compound; symmetry; case; theory; result; measured
orthorhombic WSi3O8; Cmmm; -; DFT (PBEsol); ΔHf -2.4 eV atom⁻¹; -
monoclinic TaNb2AsO10; Pm; -; DFT (r2SCAN); average nearest-neighbor distance at the 5-coordinate As site 1.781 Å; -
tetragonal SnGe2; I4/mmm; -; DFT (LDA); ΔHf 0.3 eV atom⁻¹; -
orthorhombic Fe4Co2PtNi; Amm2; -3.6% [100] uniaxial strain, lateral dimensions fixed; DFT (PBE); "electronic DOS in a window of about ±0.2 eV centered on the Fermi energy 0.726 states/eV per atom; spin polarization near the Fermi level -56.50 %; max. atomic spin moment ms 2.725 Bohr magnetons"; -
monoclinic Hf4CN; P2/c; -; SevenNet-0 (machine-learned potential); bulk modulus 162 GPa; -
rhombohedral Mg2BeZnTe4; R3m; -; DFT (PBE); atomic volume 30 Å³/atom; -
orthorhombic ZrMnSn2; Pmm2; ferromagnetically ordered; DFT (PBE); total magnetic moment per atom 0.7 μ_B/atom; -
trigonal Al5InN6; P-3m1; +5.4% [1-100]/[0001] shear strain; PBE+D4; calculated energy gap 2.6 eV; -
cubic titanium monoxide; Fm-3m; -; revPBE; "electronic DOS in a window of about ±0.2 eV centered on the Fermi energy 0.603 states/eV per atom; mean Fermi velocity ⟨vF⟩ 5.783 10⁵ m/s"; -
tetragonal BTO; -; -; GW (G0W0 from PBE); calculated Eg^dir 3.729 eV; smallest direct gap 3.05 eV (tetragonal, single crystal, 298 K, from k^2 extrapolation, optical absorption edge)
hexagonal germanium monotelluride; P6_3/mmc; -; DFT (r2SCAN); atomic volume 27 Å³/atom; GeTe (Fm-3m): volume 27.27 Å³/atom (diffraction)
monoclinic Cu2InAlO4; P2/m; (001)-plane biaxial strain: -1.6%; hybrid DFT (HSE06); calculated energy gap 2.4 eV; -